Calculated properties

Experiment gives SiC (R3m) a volume of 10.35 Å³/atom (diffraction). SiC (P63/mmc) was studied in r2SCAN, where its volume per atom equals 8.3 A^3/atom. Within PET-MAD-S 1.6 (machine-learned potential), GeCSi6 (Cm) (-1.2% biaxial strain in the (100) plane) is found to have a volume per atom of 17.7 A^3/atom. Within PBEsol, SnSi5C6 (P3m1) (-0.8% biaxial strain in the (0001) plane) is found to have a volume per atom of 11.1 A^3/atom. In experiments on FeTa2O6 (P42/mnm), the volume is 11.52 Å³/atom (diffraction). Within r2SCAN, tapiolite FeTa2O6 (spins alternating (001) planes) is found to have a volume per atom of 11.6 A^3/atom. TaNbN2 (P-6m2) (+1.2% uniaxial strain along [1-100]) was studied in WC, where its volume per atom equals 10.8 A^3/atom. TaNbO5 (Pmm2) (-1% uniaxial strain along [001]) was studied in PET-OMAD-S (machine-learned potential), where its volume per atom equals 13.7 A^3/atom. Experiment gives TiN (Fm-3m) a volume of 9.49 Å³/atom (diffraction). osbornite (TiN) was studied in r2SCAN, where its volume per atom equals 9.5 A^3/atom. Pb4SSe3 (I4/mmm) (+2.25% uniaxial strain along [001]) was studied in PBEsol, where its volume per atom equals 28.3 A^3/atom.